Calculated properties

## Ca$_4$AsSeSCl [No. 119], +1% uniaxial strain along [100]
GGA-PBEsol results
atomic volume: 25 Å³/atom

## cubic indium mononitride, -1.6% biaxial strain in the (001) plane
GGA-PBEsol results
atomic volume: 15 Å³/atom
experimental value: unstrained InN (P63mc): volume = 15.39 Å³/atom (diffraction)

## Cd$_6$S$_5$Se [No. 157]
r²SCAN results
atomic volume: 26 Å³/atom

## Sr$_6$HfO$_8$ [No. 225]
OFR2 results
atomic volume: 17 Å³/atom